{"formula": "PtS (platinum sulfide)", "sg": "P4_2/mmc", "case": "under 3 GPa", "lab value": "PtS (P42/mmc) at ambient pressure: density = 10.04 g/cm³ (298 K); PtS (cooperite, tetragonal, P42/mmc) at ambient pressure: a = 3.47, c = 6.11 Å", "xc": "PBEsol", "a [angstrom]": 3.436, "c-axis lattice parameter [angstrom]": 6.068, "volumetric mass density [g/cm³]": 10.53, "mean nearest-neighbour (NN) spacing [angstrom]": 2.292, "minimum distance from Pt to its nearest neighbors [angstrom]": 2.292, "distance from platinum to the furthest atom in its first coordination sphere [angstrom]": 2.292}
{"formula": "YSeH", "sg": "P-6m2", "lab value": "a = 3.833 Å", "xc": "PBEsol", "a [angstrom]": 3.793, "c-axis lattice parameter [angstrom]": 3.850, "volumetric mass density [g/cm³]": 5.847, "mean nearest-neighbour (NN) spacing [angstrom]": 2.432, "minimum distance from Se to its nearest neighbors [angstrom]": 2.916, "distance from selenium to the furthest atom in its first coordination sphere [angstrom]": 2.916}